| Formula | Space group | Method | Result | experiment |
|---|---|---|---|---|
| Be3Cr4Ru8Sn | Pm-3m | DFT (PBEsol) | crystallographic density Dx 9.756 g/cm^3; mean nearest-neighbour (NN) spacing 2.480 Å; cell length a 5.827 Å; Sn–neighbour distance averaged over the 8 closest atoms 2.610 Å; Be–neighbour distance averaged over the 8 closest atoms 2.496 Å | - |
| Hf2TeS3 | P-3m1 | r²SCAN+D3(BJ) | crystallographic density Dx 6.432 g/cm^3; mean nearest-neighbour (NN) spacing 2.599 Å; cell length a 7.400 Å; unit cell dimension c 6.323 Å; S–neighbour distance averaged over the 3 closest atoms 2.549 Å; Te–neighbour distance averaged over the 3 closest atoms 2.861 Å | - |
| Nb6SnWS16 | Pm | rev-vdW-DF2 | crystallographic density Dx 4.832 g/cm^3; mean nearest-neighbour (NN) spacing 2.472 Å; cell length a 5.879 Å; lattice parameter b 3.334 Å; unit cell dimension c 24.15 Å; β (conventional cell) 94.62 ° | - |
| La4Ce2CoSn2 | Amm2 | DFT (PBEsol) | crystallographic density Dx 7.501 g/cm^3; mean nearest-neighbour (NN) spacing 3.059 Å; cell length a 4.073 Å; lattice parameter b 14.67 Å; unit cell dimension c 8.388 Å; La–neighbour distance averaged over the 2 closest atoms 2.948 Å | - |
| Mn2Fe10Pt2CoNi | Imm2 | r2SCAN meta-GGA | crystallographic density Dx 9.784 g/cm^3; mean nearest-neighbour (NN) spacing 2.475 Å; cell length a 5.760 Å; lattice parameter b 8.358 Å; unit cell dimension c 8.292 Å; Co–neighbour distance averaged over the 8 closest atoms 2.457 Å | - |
| marcasite-type P2Ru | - | r2SCAN meta-GGA | crystallographic density Dx 6.198 g/cm^3; mean nearest-neighbour (NN) spacing 2.272 Å; cell length a 5.111 Å; lattice parameter b 5.899 Å; unit cell dimension c 2.897 Å; average nearest-neighbor distance for phosphorus atoms 2.230 Å | density 6.26 g/cm³ (loellingite, 298 K), a = 5.117, b = 5.891, c = 2.871 Å (diffraction, on the paper's own axes) |
| Ag5AuGe2 | Amm2 | DFT (PBEsol) | crystallographic density Dx 10.86 g/cm^3; mean nearest-neighbour (NN) spacing 2.835 Å; cell length a 4.650 Å; lattice parameter b 5.762 Å; unit cell dimension c 10.06 Å; Ag–neighbour distance averaged over the 12 closest atoms 2.878 Å | - |
| BeCdHg3S5 | P1 | HSE06 hybrid DFT | crystallographic density Dx 6.387 g/cm^3; mean nearest-neighbour (NN) spacing 2.337 Å; cell length a 5.711 Å; lattice parameter b 6.951 Å; unit cell dimension c 6.958 Å; Cd–neighbour distance averaged over the 4 closest atoms 2.548 Å | - |